Computed values

Crystal & Symmetry & Case & lab value & Method & Remark & Result \\
\hline
wurtzite CdSe & - & (10-10)-plane biaxial strain: +1% & unstrained CdSe (P63mc): band gap 1.8 eV (0 K) & B1WC & - & calculated smallest direct gap 1.378 eV \\
trigonal Mg3Sb2 & - & - & volume 26.18 Å³/atom (diffraction) & PET-OMat-S (machine-learned potential) & - & volume 26.5 Å³ per atom \\
monoclinic ordered SiS0.5Se1.5 & Cm, no. 8 & - & - & rVV10 & - & volume 27.3 Å³ per atom \\
monoclinic CsRb2Ir3Te6 & Cm, no. 8 & - & - & HSE06 hybrid DFT & - & calculated band gap 1.52 eV \\
tetragonal Co2PtNiAl2 & P4mm, no. 99 & - & - & LAK & - & net magnetic moment 0.44 μB per atom \\
tetragonal La2NiP2 & I4/mmm, no. 139 & (100)-plane biaxial strain: +3% & - & MS2 & - & density of states within about 0.2 eV of the Fermi level 0.268 states/eV per atom \\
AlB2-type CrB2 & - & [1-100]–[11-20] shear strain: +1.5% & unstrained CrB2 (hexagonal C32 (AlB2-type), P6/mmm): ordered moment 0.5 μB (single crystal, for Cr, neutron scattering) & r2SCAN+SOC & - & density of states within about 0.2 eV of the Fermi level 0.397 states/eV per atom; largest spin moment on one atom 2.161 μB; largest orbital moment on one atom, in size 0.010 μB \\
orthorhombic ordered Mg0.25Zn0.75Se & Amm2, no. 38 & - & - & r2SCAN meta-GGA & - & mean electronic relative permittivity 5.498; long-wavelength refractive index (mean over directions) 2.345 \\
W2Mo2S7Se & P3m1 & +0.75% biaxial strain in the (0001) plane & - & r2SCAN+D3(BJ) & - & energy relative to the unstrained cell 1.849 meV/atom; mean in-plane stress, positive in tension 2.141 GPa \\
trigonal ordered Cd0.5Hg0.5S & P3m1, no. 156 & 3/3 SL & - & DFT (PBEsol) & doubtful & lattice thermal conductivity along the c axis at 300 K 1.407 W/(m K) \\
orthorhombic HfGeO4 & Cmmm, no. 65 & - & HfGeO4 (I41/a): volume 10.34 Å³/atom (diffraction) & rSCAN & - & volume 10.9 Å³ per atom \\
CaNbP & P4/nmm & - & - & r2SCAN meta-GGA & - & calculated band gap 0.00 eV \\